1. orthorhombic magnesium germanium nitride (space group Pna2₁, No. 33): G0W0 with spin-orbit coupling computed band-gap energy 4.63 eV; vs experiment: MgGeN2 (Pna21): band gap 4.28 eV (film, optical transmittance)
2. Ga₂ZrO₅ (space group Cmcm, No. 63): DFT-HSE06 computed band-gap energy 5.28 eV
3. Ir₂S₇ (space group Pmmn, No. 59): DFT-HSE06 computed band-gap energy 1.99 eV
4. TbBiV2O8 (space group I-4m2): DFT-HSE06 (remark: 4f levels left out) computed band-gap energy 4.20 eV; vs experiment: TbBiV2O8 (alloy, I41/amd): band gap 2.62 eV (diffuse reflectance)
5. NaInS₂ (space group I-42d, No. 122): DD-r²SCANH with spin-orbit coupling computed band-gap energy 3.93 eV; vs experiment: NaInS2 (R-3m): band gap 2.3 eV
6. nitryl hexafluoroantimonate (space group Cmmm, No. 65), start: r²SCAN: GW (G0W0 from r²SCAN) computed band-gap energy 9.26 eV
7. Li₂MgZnN₂ (space group R3m, No. 160): DFT-HSE06 computed band-gap energy 2.64 eV
8. Sb₂Te₂S (space group Pnma, No. 62): DFT-HSE06 computed band-gap energy 0.65 eV
9. SrBi₂O₄ (space group C2/m, No. 12): DFT-HSE06 computed band-gap energy 3.73 eV
10. hexagonal magnesium boronitride: DFT-HSE06 computed band-gap energy 2.59 eV
11. U₄Os₇Si₆ (space group Im-3m, No. 229), nonmagnetic calculation: DFT-r2SCAN computed band-gap energy 0.00 eV
12. CuAu-ordered Ga2AsP (space group P-4m2): G0W0 with spin-orbit coupling computed band-gap energy 1.97 eV; vs experiment: Ga2AsP (alloy, F-43m): band gap 2.0 eV (300 K)